First-principles data

crystal, symmetry, method, result, experiment
GaInO3 II, -, r2SCAN meta-GGA, computed E_gap 2.22 eV, "GaInO3 (β-Ga2O3 type, C2/m): band gap 3.3 eV (approximate)"
geikielite (magnesium metatitanate), R-3, r2SCAN+D4, elastic stiffness c33 286 GPa; elastic stiffness c44 87.9 GPa; elastic stiffness c66 101 GPa, -
brownmillerite-type Co2O5Sr2, Ima2, rVV10, cell length a 16.363 angstrom; b 5.462 angstrom; lattice constant c 5.383 angstrom, "a = 5.47, b = 5.574, c = 15.745 Å (brownmillerite, on the paper's own axes)"
Eu2ZnGe2OS6, P-421m, BLYP, average volume per atom 24.4 Å³ per atom, -
orthorhombic H4Mg10O18Si3, Pnn2, BEEF-vdW, rigidity modulus μ of the isotropic aggregate 87.9 GPa; tensile modulus (isotropic) 216 GPa; isotropic Poisson's ratio 0.232; elastic stiffness c11 257 GPa; elastic stiffness c12 59.2 GPa; elastic stiffness c13 82.5 GPa, "H4Mg10O18Si3 (superhydrous B, Pnnm): shear modulus 96.99 GPa (Hill average of single-crystal elastic constants), Poisson's ratio 0.24 (Hill average of single-crystal elastic constants)"
CuSe3Br, Pmna, r2SCAN+rVV10, elastic stiffness c33 63.6 GPa; elastic stiffness c44 16.6 GPa; elastic stiffness c66 11.3 GPa, -
La4InSbS9, P41212, r2SCAN meta-GGA, cell length a 10.360 angstrom; lattice constant c 28.413 angstrom, "a = 10.273, c = 28.312 Å (293 K, diffraction)"
2H-MoSe2, P63/mmc, optB88-vdW, cell length a 3.332 angstrom; lattice constant c 13.170 angstrom, "a = 3.285, c = 12.921 Å (2H, XRD)"